compound; space group; case; method; remark; result; expt.
ScAlO3 (scandium aluminate); No. 161; (0001)-plane biaxial strain: -0.8%; DFT (LDA); -; "energy relative to the unstrained cell 2.041 meV/atom; mean in-plane stress, positive in tension -4.150 GPa"; -
Pt2Ge; No. 194; -; DFT (PBEsol); -; energy of formation -0.24 eV/atom; -
brookite (titania); -; -; GFN1-xTB (tight binding); -; volume 9.6 Å³/atom; volume = 10.72 Å³/atom (diffraction)
NiZrP2; No. 129; -; DFT (PBEsol); -; volume 14.1 Å³/atom; -
Ba2ZrTiO6; Fm-3m; -; SevenNet-l3i5 (machine-learned potential); -; bulk modulus 156 GPa; -
hexagonal boron nitride; -; -; BLYP; -; calculated smallest direct gap 3.592 eV; BN (hexagonal (layered), P63/mmc): smallest direct gap = 6.42 eV (film, 300 K, photocurrent excitation spectroscopy)
Cs3BrI2; P4/mmm; -; hybrid DFT (HSE06); -; calculated smallest direct gap 5.072 eV; -
Ba3VO5; No. 140; -; SevenNet-0 (machine-learned potential); without LO-TO splitting; top optical phonon 718 cm-1; -